First-principles data

1. antiperovskite Sr3PbO: MACE-MPA-0 (machine-learned potential) atomic volume 28 A^3/atom; vs measured: volume = 27.32 Å³/atom (diffraction)
2. luzonite AlGa3As4 [P-43m]: GFN1-xTB (tight binding) atomic volume 23 A^3/atom